DFT results

Compound & Symmetry & System & Functional & Remark & Compression modulus [GPa] & experiment \\
\hline
Ag2HgBr2I2 & P1 & - & r²SCAN & - & 14 & - \\
InP (indium phosphide) & P63/mmc & - & r²SCAN & - & 83 & InP (F-43m): bulk modulus = 71 GPa (from measured elastic constants) \\
MnSe (manganese selenide) & P63/mmc & - & PET-OMat-S (machine-learned potential) & not the ground state & 27 & - \\
Sr2SeI2 & R-3m & on the lattice of Sr2TeI2 & BEEF-vdW & - & 7 & - \\
PbCdSn2Se4 (lead cadmium tin selenide) & P2/m & - & GGA-PBEsol & - & 58 & - \\
intermetallic Ca2Au2Cd3 & C2/m & - & PET-MAD-S 1.6 (machine-learned potential) & - & 56 & - \\
intermetallic Ni5Cu & P-6m2 & - & SevenNet-0 (machine-learned potential) & - & 190 & - \\
intermetallic Sr2ScPt4Ga3 & P-4m2 & - & SevenNet-l3i5 (machine-learned potential) & - & 94 & - \\
MnRu2Zn & Fm-3m & - & GGA-PBEsol & not the ground state & 236 & - \\
Sc4PSe3 & I4/mmm & - & r²SCAN & - & 89 & - \\
Cr2RhPt & Cmmm & on the lattice of V2RhPt & r²SCAN & - & 177 & - \\
HfV3Mo2Ge4 & Amm2 & - & PET-OMat-S (machine-learned potential) & - & 165 & - \\
intermetallic Ir8AgAu & P2/m & - & r²SCAN & - & 297 & - \\
Mg3Cu3P4 (magnesium copper phosphide) & P-43m & - & PET-OMat-S (machine-learned potential) & - & 75 & - \\
Mo3InC2 (molybdenum indium carbide) & P63/mmc & - & GGA-PBEsol & - & 220 & - \\
CuReO4 (copper rhenium oxide) & I41cd & - & HSE & - & 35 & bulk modulus = 26 GPa (295 K, synchrotron X-ray diffraction in a diamond anvil cell with helium) \\
intermetallic LaNiPd3In & R3m & - & GGA-PBEsol & - & 134 & - \\
Al2LaSi2 (aluminum lanthanum silicide) & P4/mmm & - & PET-OMAD-S (machine-learned potential) & - & 85 & - \\
intermetallic Na3Mg4Y & P4/mmm & - & SevenNet-l3i5 (machine-learned potential) & - & 19 & - \\
intermetallic CdY & Pm-3m & on the lattice of ZnY & GGA-PBEsol & - & 110 & - \\
PbMgSe2 (lead magnesium selenide) & P4/mmm & P-1 order with 67% unlike pairs & PET-OMat-S (machine-learned potential) & - & 54 & - \\
CdMgSeTe & Pmn21 & on the lattice of HgMgSeTe & r²SCAN & - & 43 & - \\
CuScTe2 (copper scandium telluride) & I-42d & - & SevenNet-0 (machine-learned potential) & - & 47 & - \\
intermetallic Li3PdGa2Al3 & P-62m & - & r²SCAN & - & 71 & - \\
PbMoO4 (lead molybdenum oxide) & I41/amd & - & GGA-PBEsol & - & 69 & PbMoO4 (scheelite, I41/a): bulk modulus = 67 GPa (high-pressure powder x-ray diffraction) \\
Rb2Li2HfTe4 (rubidium lithium hafnium telluride) & C2/m & - & PET-OMat-S (machine-learned potential) & - & 25 & - \\
intermetallic Co2Zn2AlSn & Amm2 & - & MACE-MPA-0 (machine-learned potential) & - & 108 & - \\
TiZnMg2 & P4/mmm & - & GGA-PBEsol & - & 70 & - \\
Lu6CN2 & C2/m & - & MACE-MPA-0 (machine-learned potential) & - & 88 & - \\
intermetallic LaIr2In9 & P6/mmm & - & MACE-MPA-0 (machine-learned potential) & - & 68 & - \\
Y2Fe2CGe2 & C2/m & - & MACE-MPA-0 (machine-learned potential) & - & 105 & - \\
Sc2O3 (scandium oxide) & P63/mmc & - & r²SCAN & - & 176 & Sc2O3 (Ia-3): bulk modulus = 189 GPa (powder, equation of state) \\